Simulation summary

We ran DFT (PBEsol) on NiPdLaP₂ in I4̄m2 and found that its electronic DOS in a window of about ±0.2 eV centered on the Fermi energy is 0.351 states/eV per atom, its isotropic shear modulus μ (Hill approximation) is 68.05 GPa, its Young's modulus (Voigt–Reuss–Hill average) is 176.1 GPa, its elastic tensor component C11 is 222.8 GPa, its elastic tensor component C12 is 92.07 GPa and its elastic tensor component C13 is 109.1 GPa.

When CaAlIn in I4/mmm is calculated with hybrid DFT (HSE06), the electronic DOS in a window of about ±0.2 eV centered on the Fermi energy is 0.457 states/eV per atom.

We ran DFT (PBEsol) on CoRh₂Sb in I4/mmm and found that its electronic DOS in a window of about ±0.2 eV centered on the Fermi energy is 0.559 states/eV per atom, its mean Fermi velocity ⟨v_F⟩ is 3.739 10⁵ m/s, its spin polarization near the Fermi level is -25.06 % and its maximum spin magnetic moment on a single atom is 1.605 μB. In experiments on it, the ordered moment is 2.24 μB (tetragonal D022 Heusler, single crystal, for Co, 10 K, single-crystal neutron diffraction).

When ZnNi₄Zr in F4̄3m is calculated with DFT (r2SCAN), the electronic DOS in a window of about ±0.2 eV centered on the Fermi energy is 0.594 states/eV per atom, the direction-averaged Drude plasma frequency is 2.909 eV and the mean ρ_0 × λ over crystal directions is 16.79 10⁻¹⁶ Ω m².

We ran HSE12 on In2GaAs2Sb in P3m1 and found that its electronic DOS in a window of about ±0.2 eV centered on the Fermi energy is 0.028 states/eV per atom.

When CdCaGe in P4/nmm (fixed CaMgGe cell) is calculated with DFT (r2SCAN), the electronic DOS in a window of about ±0.2 eV centered on the Fermi energy is 0.160 states/eV per atom.

When VZr₂N₃ in Amm2 is calculated with AM05, the electronic DOS in a window of about ±0.2 eV centered on the Fermi energy is 0.588 states/eV per atom.

We ran OFR2 on CoFe in Amm2 and found that its electronic DOS in a window of about ±0.2 eV centered on the Fermi energy is 1.279 states/eV per atom, its spin polarization near the Fermi level is -28.26 % and its maximum spin magnetic moment on a single atom is 2.465 μB. Experiment gives CoFe (CuZn type, Pm-3m) an ordered moment of 3 μB (for Fe, ordered state).